monoclinic Sc₂Se₃ (space group P2₁/m), (010) surface plane, 5.7-Å-thick slab; DFT (r2SCAN); ionization energy 5.6 eV
orthorhombic Rh₂S₃ (space group Pbcn), (010) surface plane, 6.0-Å-thick slab; DFT-PBEsol; calculated band gap 0.0 eV; vs experimental value: bulk Rh2S3 (Pbcn): band gap 0.8 eV (300 K, thermal activation)
orthorhombic Mg₂Mn₂TeSe₃ (space group Fmm2); PBEsol+DMFT (remark: not the ground state); largest lasting moment of a d shell in the paramagnet 4.803 μB; largest instantaneous moment of a d shell 4.823 μB
Ni4AgS8 (space group F-43m); DFT-PBEsol; formation energy -0.3 eV/atom
hexagonal HfTe₂ (space group P6₃mc); DFT (r2SCAN) (remark: doubtful); density of states within about 0.4 eV of the Fermi level 0.183 states/eV per atom
orthorhombic Zr₄Cu₆AlGa (space group Fmm2); DFT-PBEsol; formation energy -0.3 eV/atom
HfSn₂S₃Se₃, Pb replacing Sn (next to 4 S and 2 Se) in a sheet, x_Pb = 16.7%; HISS; ionization energy 7.0 eV
Li2SiSe3 (space group Cmc21); PET-OMAD-S (machine-learned potential); formation energy -0.9 eV/atom